First-principles data

Experimentally, Rh (Fm-3m) has a Poisson's ratio of 0.26 (fcc, 293 K), a longitudinal speed of sound of 6 km/s (polycrystal), a transverse speed of sound of 3.47 km/s and a Debye temperature of 480 K (fcc). PBEsol+D3(BJ)-ATM gives fcc Rh a Poisson's ratio (Voigt–Reuss–Hill average) of 0.253, an aggregate compressional wave velocity VP of 6.619 km s⁻¹, a transverse wave speed cT in a polycrystalline solid of 3.806 km s⁻¹ and an elastic-constant Debye temperature TD of 531.7 K.

DFT (r2SCAN) gives antiperovskite Ca3GeN a Poisson's ratio (Voigt–Reuss–Hill average) of 0.224, an aggregate compressional wave velocity VP of 6.093 km s⁻¹, a transverse wave speed cT in a polycrystalline solid of 3.636 km s⁻¹ and an elastic-constant Debye temperature TD of 427.6 K.

DFT (PBE) predicts that Pb2TiSnO6 (#225) has a Poisson's ratio (Voigt–Reuss–Hill average) of 0.380, an aggregate compressional wave velocity VP of 5.021 km s⁻¹, a transverse wave speed cT in a polycrystalline solid of 2.206 km s⁻¹ and an elastic-constant Debye temperature TD of 313.2 K.

MACE-MPA-0 (machine-learned potential) gives Nb7W (#229) a Poisson's ratio (Voigt–Reuss–Hill average) of 0.440.

As measured, NaBr (Fm-3m) has a Poisson's ratio of 0.26 (cubic, 293 K, polycrystal average from single-crystal data), a longitudinal speed of sound of 3.33 km/s (rock salt, 300 K, Hill average of single-crystal elastic constants, ultrasonic pulse), a transverse speed of sound of 1.928 km/s (rock salt, 298 K, Hill average of single-crystal elastic constants, ultrasonic pulse) and a Debye temperature of 225 K (from elastic constants at 4.2 K). revPBE gives NaCl-type NaBr a Poisson's ratio (Voigt–Reuss–Hill average) of 0.247, an aggregate compressional wave velocity VP of 3.164 km s⁻¹, a transverse wave speed cT in a polycrystalline solid of 1.833 km s⁻¹ and an elastic-constant Debye temperature TD of 196.1 K.

Measurements on FeTi (Pm-3m) find a Debye temperature of 529 K (CsCl type, Mossbauer lattice temperature from 78-295 K slope, bare Fe atom mass assumed, 57Fe Mossbauer recoil-free fraction). DFT (PBE) predicts that CsCl-type FeTi has a Poisson's ratio (Voigt–Reuss–Hill average) of 0.287, an aggregate compressional wave velocity VP of 7.014 km s⁻¹, a transverse wave speed cT in a polycrystalline solid of 3.836 km s⁻¹ and an elastic-constant Debye temperature TD of 542.3 K.

When HfN (Fm-3m) is measured, the Poisson's ratio is 0.25 (cubic) and the Debye temperature is 421 K (B1, calorimetric, computed per mole of metal atoms, not per mole of all atoms, low-temperature specific heat). DFT (r2SCAN) predicts that rock-salt HfN (#225) has a Poisson's ratio (Voigt–Reuss–Hill average) of 0.253, an aggregate compressional wave velocity VP of 6.062 km s⁻¹, a transverse wave speed cT in a polycrystalline solid of 3.484 km s⁻¹ and an elastic-constant Debye temperature TD of 509.2 K.

DFT (PBEsol) predicts that Ca3SiN (Pm-3m) has a Poisson's ratio (Voigt–Reuss–Hill average) of 0.225, an aggregate compressional wave velocity VP of 6.833 km s⁻¹, a transverse wave speed cT in a polycrystalline solid of 4.071 km s⁻¹ and an elastic-constant Debye temperature TD of 483.7 K.

When Au (Fm-3m) is measured, the Poisson's ratio is 0.42 (fcc), the longitudinal speed of sound is 3240 m/s (293 K, hard-drawn), the transverse speed of sound is 1.2 km/s (approximate) and the Debye temperature is 178 K (fcc, 298 K, calorimetric). EAM (force field) predicts that fcc Au has a Poisson's ratio (Voigt–Reuss–Hill average) of 0.422, an aggregate compressional wave velocity VP of 3.253 km s⁻¹, a transverse wave speed cT in a polycrystalline solid of 1.196 km s⁻¹ and an elastic-constant Debye temperature TD of 157.2 K.

DFT (LDA) gives RbAsO3 (Pm-3m) a Poisson's ratio (Voigt–Reuss–Hill average) of 0.145, an aggregate compressional wave velocity VP of 6.968 km s⁻¹, a transverse wave speed cT in a polycrystalline solid of 4.488 km s⁻¹ and an elastic-constant Debye temperature TD of 650.0 K.

When Cu (Fm-3m) is measured, the Poisson's ratio is 0.35 (fcc), the longitudinal speed of sound is 4700 m/s, or 4.7 km/s (typical value), the transverse speed of sound is 2.26 km/s (polycrystal, 293 K) and the Debye temperature is 344 K (fcc). revPBE predicts that fcc Cu has a Poisson's ratio (Voigt–Reuss–Hill average) of 0.348, an aggregate compressional wave velocity VP of 4.642 km s⁻¹, a transverse wave speed cT in a polycrystalline solid of 2.244 km s⁻¹ and an elastic-constant Debye temperature TD of 325.7 K.

DFT (PBEsol) predicts that SnSi2GeO8 (#5) (remark: doubtful) has a Poisson's ratio (Voigt–Reuss–Hill average) of -0.017.

When Ru (P63/mmc) is measured, the longitudinal speed of sound is 6728 m/s (polycrystal, 293 K) and the transverse speed of sound is 3.93 km/s (single crystal, 295 K). When Ru (hcp, P63/mmc) is measured, the Poisson's ratio is 0.25. When Ru (hexagonal, P63/mmc) is measured, the Debye temperature is 600 K (approximate). PBEsol+D3(BJ)-ATM gives fcc Ru a Poisson's ratio (Voigt–Reuss–Hill average) of 0.250, an aggregate compressional wave velocity VP of 7.118 km s⁻¹, a transverse wave speed cT in a polycrystalline solid of 4.107 km s⁻¹ and an elastic-constant Debye temperature TD of 574.9 K.

In experiments on Li (Im-3m), the Poisson's ratio is 0.36 (bcc). r2SCAN+D3(BJ) gives body-centered cubic Li a Poisson's ratio (Voigt–Reuss–Hill average) of 0.361.

Experiment gives CaRbF3 (Pm-3m) a Poisson's ratio of 0.27 (perovskite, 298 K, Hill average of measured single-crystal constants, ultrasonic pulse), a longitudinal speed of sound of 5.028 km/s (perovskite, 298 K, Hill average of measured single-crystal constants, ultrasonic pulse), a transverse speed of sound of 2.821 km/s (perovskite, 298 K, Hill average of measured single-crystal constants, ultrasonic pulse) and a Debye temperature of 358.7 K (perovskite, 298 K, from elastic constants, Hill average of measured single-crystal constants, ultrasonic pulse). DFT (PBE) gives cubic CaRbF3 a Poisson's ratio (Voigt–Reuss–Hill average) of 0.266, an aggregate compressional wave velocity VP of 4.996 km s⁻¹, a transverse wave speed cT in a polycrystalline solid of 2.821 km s⁻¹ and an elastic-constant Debye temperature TD of 354.0 K.

DFT (PBE) gives CoPt2Ni (#47) a Poisson's ratio (Voigt–Reuss–Hill average) of 0.297, an aggregate compressional wave velocity VP of 4.767 km s⁻¹, a transverse wave speed cT in a polycrystalline solid of 2.559 km s⁻¹ and an elastic-constant Debye temperature TD of 357.9 K.